[r2SCAN+U] Y2Mo2O7 [I41/a]: maximum atomic magnetic moment μ_max = 1.15 Bohr magnetons, magnetization = 0.34 T, energy of the lowest non-ferromagnetic order relative to the ferromagnetic state = 10 meV per magnetic atom
[r2SCAN] Nb14CoB30 [P6/mmm]: maximum atomic magnetic moment μ_max = 1.76 Bohr magnetons, magnetization = 0.00 T, Fermi-level spin polarization magnitude = 0.00 %, energy of the lowest non-ferromagnetic order relative to the ferromagnetic state = -34 meV per magnetic atom
[r2SCAN] MnPdAu [P1]: maximum atomic magnetic moment μ_max = 4.23 Bohr magnetons, magnetization = 0.00 T, Fermi-level spin polarization magnitude = 0.00 %, energy of the lowest non-ferromagnetic order relative to the ferromagnetic state = -29 meV per magnetic atom
[r2SCANh] pyrochlore La2Ir2O7 (remark: the magnetic order is undecided): maximum atomic magnetic moment μ_max = 0.58 Bohr magnetons, magnetization = 0.00 T
[r2SCAN] LiFeIr2 [Fm-3m]: maximum atomic magnetic moment μ_max = 3.20 Bohr magnetons, magnetization = 0.00 T, Fermi-level spin polarization magnitude = 0.00 %, energy of the lowest non-ferromagnetic order relative to the ferromagnetic state = -104 meV per magnetic atom
[r2SCAN+U] Ca8Ni15SiO24(O2)8 [Pm] (remark: the magnetic order is undecided): maximum atomic magnetic moment μ_max = 1.62 Bohr magnetons, magnetization = 0.00 T, energy of the lowest non-ferromagnetic order relative to the ferromagnetic state = -7 meV per magnetic atom
[r2SCAN+U] LaNiO2(O2) [P-1]: maximum atomic magnetic moment μ_max = 0.92 Bohr magnetons, magnetization = 0.00 T, energy of the lowest non-ferromagnetic order relative to the ferromagnetic state = -5 meV per magnetic atom
[r2SCAN] BaRuO3 [P63/mmc]: maximum atomic magnetic moment μ_max = 0.67 Bohr magnetons, magnetization = 0.05 T, energy of the lowest non-ferromagnetic order relative to the ferromagnetic state = -13 meV per magnetic atom [measured: BaRuO3 (3C cubic perovskite, Pm-3m): saturation moment per atom = 0.16 μB]
[r2SCAN] LiMnN [P4/mmm]: maximum atomic magnetic moment μ_max = 2.89 Bohr magnetons, magnetization = 0.00 T, Fermi-level spin polarization magnitude = 0.00 %, energy of the lowest non-ferromagnetic order relative to the ferromagnetic state = -239 meV per magnetic atom
[r2SCAN] BaSc2O [Pm] (remark: the magnetic order is undecided): maximum atomic magnetic moment μ_max = 0.20 Bohr magnetons, magnetization = 0.00 T, Fermi-level spin polarization magnitude = 0.00 %, energy of the lowest non-ferromagnetic order relative to the ferromagnetic state = -1 meV per magnetic atom
[r2SCAN] Co5Pt4 [Cmcm]: maximum atomic magnetic moment μ_max = 2.15 Bohr magnetons, energy of the lowest non-ferromagnetic order relative to the ferromagnetic state = 116 meV per magnetic atom
[r2SCAN] Y3Si2 [P4/mbm] (remark: the magnetic order is undecided): maximum atomic magnetic moment μ_max = 0.12 Bohr magnetons, magnetization = 0.07 T, Fermi-level spin polarization magnitude = 16 %